stannite Cu2MnSnS4 (I-42m), +2% biaxial strain in the (110) plane by MACE-MPA-0 (machine-learned potential) => energy relative to the unstrained cell 5.330 meV/atom, mean in-plane stress, positive in tension 2.050 GPa
N<sub>2</sub>NbZr (P-6m2), (0001) in-plane biaxial strain of +1%, no out-of-plane cell relaxation by DFT (PBEsol) (remark: without LO-TO splitting) => highest zone-center phonon frequency 635 cm⁻¹
InScAlAs3 (Imm2) by PET-OMAD-S (machine-learned potential) (remark: without LO-TO splitting) => highest zone-center phonon frequency 342 cm⁻¹
HgSSeZn (P3m1), biaxially strained by +1.6% in the (0001) plane by hybrid DFT (HSE06) => calculated band gap 0.85 eV
vacancy-ordered double perovskite rubidium hexabromostannate, biaxially strained by -1.5% in the (110) plane by DFT (r2SCAN) => volume 33.8 Å³ per atom
Al<sub>2</sub>NP (P3m1) by r²SCAN+D3(BJ) (remark: doubtful: it includes the strain energy of another functional's geometry) => formation energy -0.82 eV per atom
AgNa<sub>5</sub>Te<sub>3</sub> (P-62m) by PET-OMat-S (machine-learned potential) => formation energy -0.68 eV per atom
Ge5HfN8 (Pm) by DFT (PBE) => mean distance from the Hf site to its 4 nearest neighbours 2.015 Å
NaTl-type GaLi by DFT (PBEsol) (remark: doubtful) => volume 14.5 Å³ per atom [measured: volume 14.54 Å³/atom (diffraction)]
HfO<sub>7</sub>Sr<sub>3</sub>Zr (I4mm), with the lattice vectors of Sr<sub>3</sub>HfTiO<sub>7</sub> by WC => mean electron effective mass 0.48 electron masses
PtTl<sub>4</sub> (Im-3m), under 1 GPa by DFT (PBEsol) => calculated band gap 0.00 eV
Be4ReGa (F-43m), +3% uniaxial strain along [111] by SevenNet-l3i5 (machine-learned potential) => energy relative to the unstrained cell -1.754 meV/atom, uniaxial stress, positive in tension 0.193 GPa
C<sub>6</sub>Si<sub>5</sub>Zr (P3m1) by HSE03 => calculated smallest direct gap 1.508 eV
orthorhombic germanium monotelluride by rev-vdW-DF2 => volume 27.0 Å³ per atom [measured: GeTe (Fm-3m): volume 27.27 Å³/atom (diffraction)]
Au<sub>5</sub>CuSn<sub>6</sub> (P-3m1) by DFT (PBE) => formation energy -0.17 eV per atom
titania(B), biaxially strained by +2.4% in the (010) plane by MACE-MPA-0 (machine-learned potential) => energy relative to the unstrained cell 10.45 meV/atom, mean in-plane stress, positive in tension 5.405 GPa